## Ga2InN3 (space group #164), +2% uniaxial strain along [11-20]
HSE06@PBE results
calculated energy gap: 1.11 eV

## RbCaBr2I (space group Pmma), +1.2% uniaxial strain along [001]
GGA-PBE results
calculated energy gap: 3.46 eV

## InBNSb (space group #8), at 1.5 GPa
optB88-vdW results
calculated energy gap: 0.00 eV

## ordered W0.5Mo0.5S2 (space group #160), +2.25% biaxial strain in the (0001) plane
PBE+D3(BJ) results
calculated energy gap: 0.47 eV
measured: W0.5Mo0.5S2 (R3m): optical gap 1.87 eV (nanostructure, 1 layer, 295 K, reflectance contrast)

## CdAl4O7 (space group #15), +1.2% uniaxial strain along [100]
AM05 results
calculated energy gap: 3.12 eV

## rock-salt InN (space group Fm-3m), on the lattice of ZrN
AM05 results
calculated energy gap: 0.52 eV
measured: unstrained InN (P63mc): band gap 0.7 eV (photoluminescence)

## 4H-carborundum, started as P63mc
WC results
calculated energy gap: 2.15 eV
measured: band gap 3.25 eV (4H, 298 K)

## MgY2Te4 (space group P-6m2)
GW (G₀W₀@PBEsol) results
calculated energy gap: 2.04 eV

## Cd6S2Se3Te (space group #157), +2.4% uniaxial strain along [0001], other dimensions held
HSE06@PBE results
calculated energy gap: 1.53 eV

## PdIn (space group #221), at 5 GPa
rSCAN results
calculated energy gap: 0.00 eV
measured: PdIn (B2, Pm-3m) at ambient pressure: band gap 0 eV (a metal, no gap)

## Hg4Se3Te (space group P3m1)
r²SCAN results
calculated energy gap: 0.00 eV

## lanthanum aluminum oxide (LaAlO3) (space group #74), +3.6% biaxial strain in the (001) plane, other dimensions held
GGA-PBE results
calculated energy gap: 3.88 eV
measured: unstrained LaAlO3 (R-3c): band gap 5.6 eV (single crystal, optical measurement)

## tetragonal hafnium dioxide, +1% uniaxial strain along [001]
HSE06@PBE results
calculated energy gap: 6.50 eV
measured: unstrained HfO2 (phase not stated): band gap 5.8 eV (approximate)

## PbZnSeTe (space group #160)
LDA (VWN) results
calculated energy gap: 0.00 eV

## aluminum orthophosphate (AlPO4) (space group #82)
GW (G₀W₀@PBE) results
calculated energy gap: 8.85 eV
measured: AlPO4 (phase not stated): optical gap 8.1 eV

## ordered Cd0.4Zn0.6S (space group #160)
HSE03 results
calculated energy gap: 2.39 eV